Simulation summary

Task: estimate the DFT (r2SCAN) result for BiGa2FeO6 [R3] (remark: not the ground state).
Answer: B0 173 GPa

Task: estimate the rev-vdW-DF2 result for SbSe2 [C2/m].
Answer: calculated minimum direct band gap 0.569 eV

Q: What does DFT-PBEsol give for Mo4Rh8Co3Ni intermetallic [Cm] ((010) in-plane biaxial strain of +1%)?
A: The DOS near EF (about ±0.4 eV) is 0.841 states/eV per atom, the electron spin polarization in an energy window around EF is -3.52 %, the largest atomic spin magnetic moment is 0.747 μ_B, the strain energy Es is 4.180 meV per atom and the avg. in-plane stress (+ = tension) is 5.066 GPa.

Task: estimate the SCAN+rVV10 result for Hf6CSb [R-3].
Answer: DOS near EF (about ±0.2 eV) 0.439 states/eV per atom

Task: estimate the DFT (r2SCAN) result for Ti2MnFe [P4/mmm] (P4/mmm order with 33% unlike pairs) (remark: doubtful).
Answer: magnetization M 0.19 Bohr magnetons per atom

Task: estimate the hybrid DFT (HSE06) result for cubic NpPd3.
Answer: DOS near EF (about ±0.4 eV) 0.414 states/eV per atom and largest atomic spin magnetic moment 3.123 μ_B
As measured, it has an ordered moment of 2 μB (for Np, give or take 0.1, below 45 K, by neutron diffraction, on a quenched sample).

Task: estimate the HSE06+D3(BJ) result for C5H8Cl8V2O5 [P2_1/c] (at the lattice parameters of C5H8Cl8Nb2O5).
Answer: calculated band gap 2.15 eV

Task: estimate the TM result for CsAlAsH [P3m1] ((0001) in-plane biaxial strain of +0.8%) (remark: doubtful).
Answer: CBM effective mass 0.41 m_e